{"compound": "TaSe2", "space_group": "P-6m2", "system": "+5.4% shear strain between [1-100] and [0001]", "method": "r2SCAN-L", "N(E) within ~0.4 eV of EF [states/eV per atom]": 0.663}
{"compound": "Pt2SnSeS2", "space_group": "#12", "method": "DFT-r2SCAN", "N(E) within ~0.4 eV of EF [states/eV per atom]": 0.182}
{"compound": "IrCo3Rh8Mo4", "space_group": "#8", "method": "DFT-PBEsol", "N(E) within ~0.4 eV of EF [states/eV per atom]": 0.812, "spin polarization around the Fermi energy [%]": 0.79, "largest atomic spin magnetic moment [μ_B]": 0.793}
{"compound": "In3VO6", "space_group": "#146", "system": "ferromagnetic (10-11) sheets with alternating magnetization", "method": "mBEEF", "remark": "doubtful: the average over energy may be far from the value at the Fermi level itself, and can even change the other way", "N(E) within ~0.4 eV of EF [states/eV per atom]": 0.320}
{"compound": "NiNb7", "space_group": "#166", "system": "uniaxial ε_[11-20] = +1%, ε⊥ = 0", "method": "DFT-HSE06", "N(E) within ~0.4 eV of EF [states/eV per atom]": 0.742, "E_strain [meV per atom]": 1.303, "uniaxial stress (+ tensile, − compressive) [GPa]": 2.483}
{"compound": "Sc6PBi5", "space_group": "#12", "method": "DFT-r2SCAN", "N(E) within ~0.4 eV of EF [states/eV per atom]": 0.212}
{"compound": "Ni2VTiSi4", "space_group": "#139", "method": "DFT-PBEsol", "N(E) within ~0.4 eV of EF [states/eV per atom]": 0.633, "energy per atom referenced to the P4/mmm-ordered phase with 33% unlike pairs [meV per atom]": 11.56}
{"compound": "AuCuTi", "space_group": "#191", "method": "DFT-PBEsol", "N(E) within ~0.4 eV of EF [states/eV per atom]": 0.731}
{"compound": "SnAlFe14", "space_group": "#65", "method": "WC", "N(E) within ~0.4 eV of EF [states/eV per atom]": 0.997, "spin polarization around the Fermi energy [%]": 2.01, "largest atomic spin magnetic moment [μ_B]": 2.246}
{"compound": "CrCuBaAs2", "space_group": "#119", "system": "up-up-down spin configuration", "method": "HISS", "N(E) within ~0.4 eV of EF [states/eV per atom]": 0.255, "spin polarization around the Fermi energy [%]": 26.51, "largest atomic spin magnetic moment [μ_B]": 3.478}
{"compound": "Fe2Na2OSe2", "space_group": "#139", "system": "collinear uudd ordering", "method": "DFT-PBEsol", "N(E) within ~0.4 eV of EF [states/eV per atom]": 0.593, "largest atomic spin magnetic moment [μ_B]": 3.240, "ΔE vs. the FM-start solution [meV per Fe atom]": -7.226, "lab value": "Fe2Na2OSe2 (I4/mmm): ordered moment = 3 μB (powder, for Fe, 57Fe Mössbauer hyperfine field extrapolated to 0 K)"}
{"compound": "Cu5Pt4Co3", "space_group": "#156", "system": "-1.5% [11-20] uniaxial strain", "method": "HISS", "N(E) within ~0.4 eV of EF [states/eV per atom]": 0.309, "spin polarization around the Fermi energy [%]": -1.93, "largest atomic spin magnetic moment [μ_B]": 2.386}